Task: estimate the r2SCAN meta-GGA result for CdPbZr₆ in P4/mmm, no. 123 (1/1 SL).
Answer: ΔHf -0.15 eV atom⁻¹

Task: estimate the OFR2 result for Fe₂CoAl₂Ga₂ in Cmm2, no. 35 (2/2 SL).
Answer: calculated bandgap 0.00 eV

Q: What does vdW-DF2 give for HfScNb₂ in Cmm2, no. 35?
A: The atomic volume is 21.5 Å³/atom.

Q: What does SG4 give for LaAuO₂ in P2/c, no. 13?
A: The atomic volume is 17.7 Å³/atom.

Q: What does DFT-LDA give for YAgTe2 in P-3m1?
A: The hole effective mass (harmonic mean over directions) is 0.215 m₀.

Q: What does HISS+SOC give for Sc2SeSF2 in P4mm (1 + 1 superlattice)?
A: The hole effective mass (harmonic mean over directions) is 0.463 m₀.

Task: estimate the DFT (PBEsol) result for CaMnSbH in P4/nmm, no. 129 (remark: not the ground state).
Answer: mass density 5.449 g/cm³, mean nearest-neighbour distance 2.425 Å, lattice constant a 3.986 Å, lattice parameter c 8.355 Å and mean separation ⟨d⟩ between antimony and its 4 closest neighbors 2.566 Å

Experiment gives Lu2O3 (I213) a volume of 13.94 Å³/atom (diffraction).
Q: What does r2SCAN meta-GGA give for A-type Lu2O3 in P-3m1?
A: The atomic volume is 12.7 Å³/atom.

When TiO2 (I41/amd) is measured, the band gap is 3.2 eV (anatase).
Task: estimate the HSE06 hybrid DFT result for anatase (TiO₂).
Answer: calculated bandgap 3.70 eV

Task: estimate the PET-OMat-S (machine-learned potential) result for Zr₆Si₂BC in C2/m, no. 12 (1/1 SL).
Answer: atomic volume 17.6 Å³/atom

Task: estimate the r2SCAN meta-GGA result for SrCo2Ga2 in Fddd.
Answer: lattice constant a 5.731 Å, b-axis lattice constant 10.14 Å, lattice parameter c 12.51 Å, mass density 6.305 g/cm³, mean nearest-neighbour distance 2.497 Å and mean separation ⟨d⟩ between strontium and its 18 closest neighbors 3.355 Å

Task: estimate the r2SCAN meta-GGA result for BaNiS₃ in P6₃/mmc, no. 194.
Answer: atomic volume 21.7 Å³/atom